First-principles data

Formula, Symmetry, System, lab value, Theory, Computed band gap [eV]
Dion–Jacobson rubidium lanthanum tantalate, -, "(110)-plane biaxial strain: +3%, cell clamped out of plane", "RbLaTa2O7 (P4/mmm): optical gap 3.88 eV (roughly, at an unstated temperature, from a Tauc plot, on a powder)", HSE06@PBE, 4.02
wurtzite boron phosphide, -, +1% biaxial strain parallel to (0001), unstrained BP (F-43m): band gap 2.0 eV (300 K), GW (G0W0 from PBE), 1.85
KMnS2, #15, -0.8% uniaxial strain parallel to [100], -, DFT (PBE), 0.20
CuZnH2, #123, -, -, r2SCAN meta-GGA, 0.00
CO2 (carbon dioxide), #96, -, -, PBE0, 9.64
Hf2ZrCN, #160, -1.5% biaxial strain parallel to (0001), -, DFT (PBEsol), 0.00
GaAlC, F-43m, -, -, DFT (PBEsol), 0.00
gray antimony (Sb), -, +0.75% biaxial strain parallel to (0001), unstrained Sb (amorphous): band gap 0.1 eV, DFT (PBEsol), 0.00
AlB2N3, #12, -, -, DFT-LDA, 2.83
La2IrSn4, #38, -, -, SCAN, 0.00
SnS, -, "sheet, +0.8% uniaxial strain along a shortest lattice vector", -, DFT-LDA, 1.23
WReO6, P4/mmm, +1.5% biaxial strain in the (001) plane, -, DFT (PBE), 0.00
ordered In0.75Al0.25P, #160, -, "In0.75Al0.25P (alloy, P63mc): band gap 2.05 eV (nanostructure, 300 K, cathodoluminescence)", DFT (PBEsol), 0.99
AlGa2N3, Imm2, +1% biaxial strain in the (001) plane, "AlGa2N3 (alloy, P63mc): band gap 4.09 eV (film, photoluminescence peak)", PBE0@PBE, 4.36
Al4HfC4, #164, with the lattice vectors of Al4TiC4, -, DFT (PBE), 0.00
high quartz (silica), -, +1% biaxial strain parallel to (0001), unstrained SiO2 (phase not stated): band gap 9.0 eV (indirect), DFT (PBEsol), 5.50
BaTiO3 (barium titanate), #38, -1.5% biaxial strain parallel to (010), "BaTiO3 (perovskite): band gap 3.2 eV (approximate, undoped)", GW (G0W0 from PBE), 3.59
AlSb, I-4m2, -, AlSb (F-43m): band gap 1.68 eV (27 K), HSE06 hybrid DFT, 0.00
W2ReO9, Cmmm, "+1.5% uniaxial strain along [100], other dimensions held", -, DFT (PBE), 0.00
ordered Sn0.5Ge0.5O2, #65, -, -, GW (G0W0 from PBE), 2.18
SnWO5, Pm, "+2.25% biaxial strain in the (010) plane, other dimensions held", -, r2SCAN meta-GGA, 1.36
MgIn2As2, #166, -, -, r2SCAN meta-GGA, 0.00
Ti2MoN3, #164, pressure: 4.5 GPa, -, DFT (PBEsol), 0.00
ordered In0.5Ga0.25Al0.25N, #6, +2% uniaxial strain parallel to [001], -, r²SCAN+D3(BJ), 1.02